Calculated properties

| crystal | symmetry | case | theory | calculated band gap [eV] | experiment |
|---|---|---|---|---|---|
| monoclinic BaCa₂Pb₄S₇ | C2/m, #12 | - | r²SCAN+rVV10 | 2.05 | - |
| tetragonal I₇In₂Na₂RbTl₂ | I4/mmm, #139 | - | r²SCAN | 1.93 | - |
| tetragonal ordered SiTe₀.₅Se₁.₅ | P4₂nm, #102 | - | G0W0 with spin-orbit coupling | 1.52 | - |
| monoclinic magnesium metavanadate | C2/m, #12 | - | HSE | 4.26 | - |
| hexagonal B₃C₃N₂ | P-6m2, #187 | - | HSE | 1.62 | - |
| rhombohedral Cu₂O₄ScY | R-3m, #166 | - | optB86b-vdW | 2.44 | - |
| trigonal Be₄N₄W | P3m1, #156 | - | HSE | 1.24 | - |
| tetragonal Al₄₄MgSi₁₄Th | P4/m, #83 | - | GGA-PBEsol | 0.00 | - |
| LiBaBO3 | P213 | - | HSE | 5.40 | - |
| tetragonal Al₁₄AuPt₃Ti₂ | I4mm, #107 | - | r²SCAN | 0.00 | - |
| monoclinic Na₂S₆Sc₂Sn | C2/m, #12 | start: r²SCAN | GW (G0W0 from r²SCAN) | 2.73 | - |
| hexagonal Ge₂Pd₆S | P-62m, #189 | - | HSE | 0.00 | - |
| triclinic Ca₂MoO₆Sr | P-1, #2 | - | DD-r²SCANH with spin-orbit coupling | 4.93 | - |
| SeO2 | Pbcm | - | HSE | 4.77 | - |
| triclinic Na₂₃Nb₈O₃₂ | P1, #1 | - | HSE | 2.39 | - |
| tetragonal Li₃NbS₈Zn₄ | P-4, #81 | - | HSE | 1.87 | - |
| GdAlO3 | R-3c | - | HSE | 6.57 | GdAlO3 (Pnma): optical gap = 7.08 eV (host exciton energy) |
| CuAlBPN4 | I-4 | - | r²SCAN | 1.99 | - |
| monoclinic CdCu₂O₄Ti | P2/c, #13 | - | HSE | 2.63 | - |
| rock-salt strontia | Fm-3m, #225 | - | HSE | 4.79 | band gap = 6.0 eV (NaCl type, approximate) |
| tetragonal Co₂HfLi₂Si₂Zr | P-4m2, #115 | - | TASK | 1.55 | - |
| cubic Ge₂KO₁₂Sr₃Ta₂ | Pn-3m, #224 | - | r²SCAN | 0.00 | - |
| trigonal Ba₃₅MnO₃₆ | P3m1, #156 | - | r²SCAN0 | 4.68 | - |
| orthorhombic C₃ScTa₂ | Immm, #71 | - | r²SCAN | 0.00 | - |
| cubic BaHfO₆SnSr | F-43m, #216 | - | HSE | 5.81 | - |
| triclinic B₇Ga₂₄IrN₃₂ | P1, #1 | - | DD-r²SCANH with spin-orbit coupling | 1.97 | - |
| tetragonal CuO₂Rb₃ | P4₁2₁2, #92 | - | r²SCAN+rVV10 | 1.86 | - |
| tetragonal Ag₁₆Ge₇Mg₈PbSe₃₂ | P-4, #81 | - | HSEsol | 1.27 | - |
| Sr3AcO3N | Immm | - | PBE0 | 2.14 | - |
| ilmenite-type TiSnO3 | R-3 | - | HSE06+D3 | 1.72 | band gap = 1.82 eV (powder, diffuse reflectance) |
| trigonal O₉Si₄Sr | P321, #150 | - | HSE | 6.63 | - |
| Hf2GeTe2 | Pnma | - | HSE | 0.00 | - |